Task: estimate the optB88-vdW result for SrMg$_5$Pd$_2$ (Immm).
Answer: density of states within about 0.4 eV of the Fermi level 0.482 states/eV per atom

Task: estimate the hybrid DFT (HSE06) result for InAl$_5$As$_4$Bi$_2$ (P3m1) (remark: doubtful: it includes the strain energy of another functional's geometry).
Answer: formation energy -0.32 eV per atom

Task: estimate the HLE17 result for BeCu$_2$SnTe$_4$ (I$\bar{4}$).
Answer: mean electron effective mass 0.22 electron masses

Q: What does r2SCAN+SOC give for ZrMo$_2$C (Cmmm)?
A: The formation energy is -0.25 eV per atom.

Q: What does HSE03 give for half-Heusler MnRhSb?
A: The volume is 19.2 Å³ per atom.
Experiment gives it a volume of 19.34 Å³/atom (diffraction).

Q: What does DFT (PBEsol) give for RbCu$_4$P$_3$ (R$\bar{3}$m)?
A: The lowest optical phonon at the zone centre (negative if imaginary) is 62.56 cm⁻¹.

Task: estimate the DFT (r2SCAN) result for Sc3GaO (Pm-3m).
Answer: resistivity at 300 K 32.1 μΩ cm

Q: What does DFT (r2SCAN) give for Ti2Pt2Au2InAl (P-4m2) (remark: without LO-TO splitting)?
A: The highest zone-center phonon frequency is 286 cm⁻¹.

Task: estimate the AM05 result for BaGeS$_2$ (Pm).
Answer: calculated band gap 1.05 eV

Q: What does MS2 give for Na3SeO4F (P-43m)?
A: The calculated band gap is 4.68 eV.

Q: What does DFT (PBEsol) give for Cd2Si2PSbAs2 (C2) (+2% uniaxial strain along [010], other dimensions held) (remark: without LO-TO splitting)?
A: The highest zone-center phonon frequency is 435 cm⁻¹.

Q: What does MS-PBEl give for Zn5AgSi (P4/mmm)?
A: The formation energy is 0.10 eV per atom.

Q: What does EV93 give for Ba$_2$Cu$_2$CoO$_2$S$_2$ (I4/mmm) (at 3 GPa)?
A: The density of states within about 0.2 eV of the Fermi level is 0.283 states/eV per atom, the spin polarisation near the Fermi level is -62.86 % and the largest spin moment on one atom is 1.919 μB.
In experiments on Ba2Cu2CoO2S2 (I4/mmm) at ambient pressure, the ordered moment is 4.45 μB (for Co, powder neutron diffraction).

Q: What does DFT (PBEsol) give for RhAu$_2$Zn$_3$ (P4/mmm)?
A: The density of states within about 0.4 eV of the Fermi level is 0.270 states/eV per atom.

Q: What does DFT (r2SCAN) give for SrSeF$_6$ (C2/m)?
A: The mean electron effective mass is 1.32 electron masses.

Task: estimate the PBEsol+D3 result for Ga$_2$SiSe (I$\bar{4}$2d) (-0.5% biaxial strain in the (100) plane).
Answer: energy relative to the unstrained cell 0.332 meV/atom and mean in-plane stress, positive in tension -0.467 GPa

Task: estimate the hybrid DFT (HSE06) result for W$_5$Ru$_3$ (Pm) (on the lattice of W5Mo3).
Answer: density of states within about 0.2 eV of the Fermi level 0.591 states/eV per atom

Task: estimate the r2SCAN+SOC result for CrTiSiC$_3$ (P3m1).
Answer: calculated band gap 0.00 eV

Task: estimate the MACE-MPA-0 (machine-learned potential) result for Cu$_2$AuIn (P4/mmm) (remark: without LO-TO splitting).
Answer: highest zone-center phonon frequency 172 cm⁻¹

Task: estimate the hybrid DFT (HSE06) result for AlNbO$_4$ (aluminium niobate) (Cmmm) (+3% uniaxial strain along [100]).
Answer: longest distance from Nb to its first shell of neighbours 1.999 Å and mean transverse strain -0.234 %

Task: estimate the DFT (PBEsol) result for GeSi6C (P-42m).
Answer: formation energy 0.18 eV per atom

Q: What does DFT (r2SCAN) give for Ir$_4$PdAuZn$_6$ (I4/mmm) (+2% uniaxial strain along [001])?
A: The lowest optical phonon at the zone centre (negative if imaginary) is 68.36 cm⁻¹.

Task: estimate the optPBE-vdW result for Sn$_2$NbTe$_6$ (C2/m).
Answer: formation energy -0.19 eV per atom

Q: What does AFQMC give for K$_2$AlH$_5$ (P4/mmm)?
A: The cohesive energy is 2.433 eV/atom.

Task: estimate the DFT (r2SCAN) result for AgLi$_2$LaP$_2$ (P$\bar{3}$m1) (+3% uniaxial strain along [0001]).
Answer: energy relative to the unstrained cell 5.777 meV/atom and uniaxial stress, positive in tension 3.337 GPa

Task: estimate the rVV10 result for In$_2$IBr (P$\bar{1}$).
Answer: density 4.454 g/cm³, mean distance to the nearest neighbour 2.897 Å, lattice constant a 5.602 Å, lattice constant b 6.213 Å, lattice constant c 10.90 Å and mean distance from the In site to its first shell of neighbours 2.953 Å

Q: What does optB88-vdW give for HfAg$_5$ (P4/mmm) (+2% biaxial strain in the (001) plane)?
A: The volume is 18.9 Å³ per atom.

Task: estimate the vdW-DF2 result for rhombohedral HfTiSnS₆ (R3, #146) (remark: doubtful: the gap is so narrow that the bands may be inverted).
Answer: hole mass (harmonic mean over directions) 0.976 m_e

Q: What does r2SCAN+SOC give for MnSi$_2$ (manganese disilicide) (P4/mmm)?
A: The density of states within about 0.2 eV of the Fermi level is 0.475 states/eV per atom, the largest spin moment on one atom is 0.785 μB and the largest orbital moment on one atom, in size is 0.004 μB.

Q: What does DFT (r2SCAN) give for Be$_4$SO$_3$ (Amm2) (+2% biaxial strain in the (001) plane, other dimensions held)?
A: The energy relative to the unstrained cell is 8.294 meV/atom and the mean in-plane stress, positive in tension is 7.163 GPa.

Q: What does DFT (r2SCAN) give for Zr$_4$AgAl$_3$ (Pmmm)?
A: The resistivity at 300 K is 45.9 μΩ cm.

Task: estimate the r2SCAN+D3(BJ) result for thortveitite-type Sc2Ge2O7 (C2/m).
Answer: calculated band gap 5.11 eV